Simulation summary

SnSi₃O₈ [C2], under an applied pressure of 10 GPa by PBE => V/N 11.7 Å^3/atom
Tb4SmMn2Bi [I4/mcm] by PBE => V/N 26.7 Å^3/atom
Zn₂AsI [P3m1] by LDA => V/N 26.1 Å^3/atom
BiO₂ [P4₂/mnm], under an applied pressure of 8 GPa by LDA => V/N 14.4 Å^3/atom [measured: BiO2 (P21/m) at ambient pressure: volume 23.80 Å³/atom (298 K, diffraction)]
MoW₂NbSe₈ [Imm2], under an applied pressure of 4.5 GPa by LDA => V/N 18.6 Å^3/atom
BiLa₄Sb₃ [Pm3̄m], uniaxial [001] strain of -2.25% by SevenNet-0 (machine-learned potential) => V/N 35.0 Å^3/atom
InSb [Pmmn] by PET-OMAD-S (machine-learned potential) => V/N 26.6 Å^3/atom [measured: InSb (F-43m): volume 34.12 Å³/atom (diffraction)]
ZnCd₂Te₃ [I4̄m2], uniaxial [001] strain of -2% by PET-OMAD-S+D3(BJ) (machine-learned potential) => V/N 30.8 Å^3/atom
PbLi [P4/mmm] by r2SCAN => V/N 22.3 Å^3/atom [measured: PbLi (R-3m): volume 22.21 Å³/atom (diffraction)]
GeSi₄ [R3m], uniaxial [112̄0] strain of +3% by GFN1-xTB (tight binding) => V/N 22.7 Å^3/atom
InNi₂Ce₂ [P4/mbm] by PBE => V/N 20.8 Å^3/atom
HfTiC₂ [R3m] by SevenNet-0 (machine-learned potential) => V/N 14.6 Å^3/atom
ScAuO₂ [P6₃/mmc] by MACE-MPA-0 (machine-learned potential) => V/N 14.2 Å^3/atom
NiCo₂FeB₄ [Amm2], uniaxial [001] strain of +1.2% by PET-OMat-S (machine-learned potential) => V/N 7.9 Å^3/atom
AlSbP2I2 [P2/m] by PET-MAD-S 1.6 (machine-learned potential) (remark: doubtful: it relaxed to a cell whose proportions differ from the given one's by over 8%) => V/N 27.4 Å^3/atom
ZrHfBa₂O₆ [P4/mmm] by PBE => V/N 15.0 Å^3/atom